How well do first-principles methods describe Sr3P6O6N8 (P-3)?

Volume
- measured: 12.08 Å³/atom (293 K, diffraction)
- calculated, DFT-r2SCAN: 12.14 Å³/atom